Calculated properties

With PET-OMat-S+D3(BJ) (machine-learned potential), we obtain for chalcostibite copper antimony disulfide (-2.4% biaxial strain in the (100) plane) an average volume per atom of 19.4 Å^3/atom. Measurements on unstrained CuSbS2 (Pnma) find a volume of 20.69 Å³/atom (diffraction).
Calculations on tetragonal Cs<sub>2</sub>CdGeS<sub>4</sub> (I-4) with SCAN yield an average volume per atom of 30.6 Å^3/atom.
Calculations on rhombohedral Ba<sub>2</sub>SrW<sub>2</sub>O<sub>9</sub> (R-3m) with r2SCAN yield an average volume per atom of 13.8 Å^3/atom.
Calculations on trigonal Pb<sub>2</sub>SnS<sub>2</sub>Te (P-3m1) with WC yield an average volume per atom of 27.2 Å^3/atom.
Calculations on tetragonal NaMnSb (P4/nmm) with MACE-MPA-0 (machine-learned potential) (remark: not the ground state) yield an average volume per atom of 26.5 Å^3/atom.
Calculations on Ga2 S1 Se1 Te1 (Cc) with PBEsol yield an average volume per atom of 28.1 Å^3/atom.
With r2SCAN, we obtain for cubic Ti<sub>3</sub>Sn (Pm-3m) (+1% uniaxial strain along [111]) an average volume per atom of 18.0 Å^3/atom.
With PBEsol, we obtain for orthorhombic PtCuPS<sub>2</sub> (Cmc2<sub>1</sub>) an average volume per atom of 16.2 Å^3/atom.
Calculations on rock-salt gallium phosphide with HSE06 yield an average volume per atom of 16.7 Å^3/atom. Experiment gives GaP (F-43m) a volume of 20.24 Å³/atom (diffraction).
With mBEEF, we obtain for tetragonal Ca<sub>2</sub>PtH<sub>4</sub> (I4/mmm) an average volume per atom of 12.7 Å^3/atom.
With SevenNet-0 (machine-learned potential), we obtain for orthorhombic Ca<sub>2</sub>Pd<sub>4</sub>SiGeBi<sub>2</sub> (Amm2) an average volume per atom of 22.2 Å^3/atom.
With PBEsol, we obtain for trigonal Ba<sub>3</sub>Zr<sub>2</sub>SnO<sub>9</sub> (P-3m1) an average volume per atom of 14.4 Å^3/atom.